## InAl₆Sb₃As₄ (space group C2/m)
GGA-PBEsol results
remark: without LO-TO splitting
highest optical phonon frequency at Γ: 274 cm⁻¹

## ordered Ga₀.₅Al₀.₅P₀.₂₅As₀.₇₅ (space group Cm)
r2SCAN+D3(BJ) results
remark: without LO-TO splitting
highest optical phonon frequency at Γ: 418 cm⁻¹

## α-SnS (space group Pnma)
r²SCAN results
remark: without LO-TO splitting
highest optical phonon frequency at Γ: 294 cm⁻¹

## CsCl-type CoAl
LDA results
remark: without LO-TO splitting
highest optical phonon frequency at Γ: 346 cm⁻¹

## rubidium potassium gold arsenide RbKAuAs (space group P2₁/m), (010) biaxial strain, ε = -2.25%
r²SCAN results
remark: without LO-TO splitting
highest optical phonon frequency at Γ: 211 cm⁻¹

## cuprite (Cu₂O), applied [110]–[001] shear of +1.5%
r²SCAN results
remark: without LO-TO splitting
highest optical phonon frequency at Γ: 648 cm⁻¹
lab value: unstrained Cu2O (cuprite, Pn-3m): highest zone-centre phonon = 605 cm⁻¹ (single crystal, infrared reflectance with Kramers-Kronig transformation)

## ordered In₀.₆Ga₀.₄As₀.₈Sb₀.₂ (space group R3m), (0001) biaxial strain, ε = +1%
r²SCAN results
remark: without LO-TO splitting
highest optical phonon frequency at Γ: 248 cm⁻¹

## potassium sodium copper oxide KNa₂CuO₂ (space group I4mm)
GGA-PBEsol results
remark: without LO-TO splitting
highest optical phonon frequency at Γ: 624 cm⁻¹